Computed values

TaNbP2 [Imm2], +0.5% uniaxial strain along [010] by MACE-MPA-0 (machine-learned potential) => cell volume per atom 15.5 Å3/atom
AlB4P5 [R3m] by PET-MAD-S 1.6 (machine-learned potential) => E_f -0.37 eV atom⁻¹
bcc indium, external pressure of 1 GPa by DFT-r2SCAN => cell volume per atom 25.8 Å3/atom [lab value: In (I4/mmm) at ambient pressure: volume = 26.02 Å³/atom (diffraction)]
L12 Fe3Pd by WC => electronic density of states near the Fermi level (within about 0.2 eV) 1.148 states/eV per atom, mean Fermi velocity ⟨vF⟩ 3.057 10⁵ m/s, spin polarization near EF -71.53 %, maximum site-projected spin moment 2.752 μ_B
γ'-molybdenum monocarbide, at the lattice parameters of MoN by DFT-PBEsol => electronic density of states near the Fermi level (within about 0.2 eV) 0.319 states/eV per atom
InAlN2 [Pna21] by DFT (LDA) => structural energy difference relative to the P3m1 form -117.7 meV/atom
ScAl2N3 [P63mc], at the lattice parameters of GaAl2N3 by AM05 => hole effective mass mh* harmonically averaged over directions 1.628 m_0
MgZn3O4 [P3m1], +1.2% biaxial strain in the (0001) plane by DFT-PBEsol => computed energy gap 1.07 eV [lab value: Mg0.25Zn0.75O (alloy, wurtzite, P63mc): band gap = 3.8 eV (film, 300 K, optical absorption)]
AuGaTe2 [P3m1], +1% (0001) biaxial strain by optB88-vdW => electronic density of states near the Fermi level (within about 0.2 eV) 0.327 states/eV per atom, strain energy 1.649 meV/atom, average in-plane stress (tensile positive) 0.835 GPa
In4Ga3P7 [R3m] by DFT-PBE => cell volume per atom 24.0 Å3/atom
Ge7C [Amm2] by GFN1-xTB (tight binding) => cell volume per atom 22.4 Å3/atom
TaVO5 [Cmcm], at 6 GPa by DFT-PBEsol => computed energy gap 1.23 eV